Calculated properties

W2ZrS5Te [P3m1] / GFN1-xTB (tight binding) (remark: doubtful: it relaxed to a cell whose proportions differ from the given one's by over 8%) / cell volume per atom 18.6 A^3/atom
C8H4N2S2 [P2_1/c], at p = 6 GPa / HSE06+D3 / cell volume per atom 9.4 A^3/atom [lab value: C8H4N2S2 (P21/c) at ambient pressure: volume = 11.69 Å³/atom (153 K, diffraction)]